Crystal  Space group  System  experiment  Functional  Remark  Result
Mg<sub>2</sub>NF  I4<sub>1</sub>/amd  +1% (110) biaxial strain  -  GLLB-SC  -  computed smallest direct gap 4.710 eV
Li<sub>2</sub>PbGeS<sub>4</sub>  I-42m  -  -  hybrid DFT (HSE06)  -  computed smallest direct gap 3.094 eV
rock-salt magnesium selenide  -  (001) plane strained biaxially by -3%, remaining dimensions unchanged  unstrained MgSe (zinc blende, F-43m): band gap = 4.05 eV (300 K)  GLLB-SC  -  computed smallest direct gap 4.855 eV
Zn<sub>2</sub>SnSe<sub>4</sub>  I-4  under 6 GPa pressure  -  r2SCAN+D3(BJ)-ATM  -  computed smallest direct gap 1.397 eV
rutile tin(IV) oxide  P4<sub>2</sub>/mnm  +3.6% (110) biaxial strain  unstrained SnO2 (rutile, P42/mnm): band gap = 3.8 eV (powder, UV-vis-NIR diffuse reflectance)  rMGGAC  doubtful: the run may have ended in a false, metastable or unconverged electronic or spin state  computed smallest direct gap 1.796 eV
Ba<sub>3</sub>SrNb<sub>2</sub>O<sub>9</sub>  P-3m1  uniaxial [11-20] strain of +2%  -  rev-vdW-DF2  -  computed smallest direct gap 2.994 eV
AlB<sub>2</sub>N<sub>3</sub>  I-4m2  -0.5% (001) biaxial strain  -  DFT (r2SCAN)  -  computed smallest direct gap 4.214 eV
vacancy-ordered double perovskite cesium hexabromohafnate  Fm-3m  -  -  DD-r2SCANH  -  computed smallest direct gap 5.929 eV
Al<sub>8</sub>P<sub>5</sub>Sb<sub>3</sub>  Pm  using the Ga<sub>8</sub>P<sub>5</sub>Sb<sub>3</sub> cell parameters  -  ωB97X  -  computed smallest direct gap 5.278 eV
Ga5SbAs4  I-4  -  -  DFT (r2SCAN)  -  computed smallest direct gap 0.789 eV
2H-stannic sulfide  -  under 1.5 GPa pressure  SnS2 (P-3m1) at ambient pressure: smallest direct gap = 2.88 eV (optical measurement)  DFT-LDA  -  computed smallest direct gap 1.399 eV
CdAl4P4Te  R3m  +2% uniaxial strain along [11-20]  -  hybrid DFT (HSE06)  -  computed smallest direct gap 1.507 eV
wurtzite boron monophosphide  -  +3% uniaxial deformation along [11-20], cell otherwise fixed  BP (F-43m): smallest direct gap = 4.25 eV (film, photo- and electroreflectance)  DFT (PBEsol)  -  computed smallest direct gap 2.346 eV
Cs<sub>2</sub>TiF<sub>4</sub>Cl<sub>2</sub>  C2/m  under 1 GPa pressure  -  vdW-DF-cx  -  computed smallest direct gap 3.291 eV
yttrium digermanate  C2/m  +1% (001) biaxial strain  -  hybrid DFT (HSE06)  -  computed smallest direct gap 5.864 eV; total energy per atom referenced to zero strain 1.612 meV/atom; ⟨σ<sub>∥</sub>⟩ (tension positive) 1.822 GPa
SrCaPBr  R3m  using the SrCaAsBr cell parameters  -  hybrid DFT (HSE06)  -  computed smallest direct gap 2.505 eV